First-principles data

At the DFT-r2SCAN level, Ta₂Mo₃C₂N₃ (space group P3m1) shows a volume of 10.5 Å³ per atom.

According to WC, Sr₆Bi₃I₂Br (space group C2/m) has a volume of 38.4 Å³ per atom.

At the DFT-PBEsol level, Ga₃Al₂N₄P (space group Cm) (+2% biaxial strain in the (010) plane) shows an energy relative to the unstrained cell of 10.45 meV/atom and a mean in-plane stress, positive in tension of 6.592 GPa.

According to DFT (LDA), GaBi₃Se₃Te₃ (space group Pm) (remark: doubtful: it includes the strain energy of another functional's geometry) has an energy of formation of -0.23 eV per atom.

At the SOGGA level, TiZr2 (space group P6/mmm) shows a density of states within about 0.2 eV of the Fermi level of 1.063 states/eV per atom and a mean Fermi velocity of 2.868 10⁵ m/s.

At the AM05 level, α′-Ag₃In (+0.5% uniaxial strain along [111]) (remark: doubtful: the k-mesh, or the interpolation on it, may be too coarse) shows a volume of 17.8 Å³ per atom. Experimentally, unstrained Ag3In (Pm-3m) has a volume of 17.79 Å³/atom (diffraction).

At the DFT-PBEsol level, Pd₂PtSn (space group P4/mmm) (-4.5% biaxial strain in the (001) plane, other dimensions held) (remark: doubtful: the average over energy may be far from the value at the Fermi level itself, and can even change the other way) shows a density of states within about 0.2 eV of the Fermi level of 0.280 states/eV per atom.

At the HSEsol level, CrCuTe4 (space group P2/m) (+3% biaxial strain in the (100) plane) shows a calculated band gap of 0.00 eV.

According to PET-OMat-S (machine-learned potential), InZr₂N₃ (space group C2/m) has a highest zone-centre vibration of the computed cell of 557.4 cm⁻¹.

According to SevenNet-l3i5 (machine-learned potential), SrAg₂O₂ (space group I4₁/amd) has a volume of 17.6 Å³ per atom.

According to DFT-HSE06, Cd₃PClI₂ (space group Pm) (remark: without LO-TO splitting) has a top optical phonon of 338 cm⁻¹.

According to DFT-r2SCAN, MgCd₃SeTe₃ (space group Pmm2) (+1% uniaxial strain along [010]) has a longest distance from Cd to its first shell of neighbours of 2.834 Å and a mean transverse strain of -0.362 %.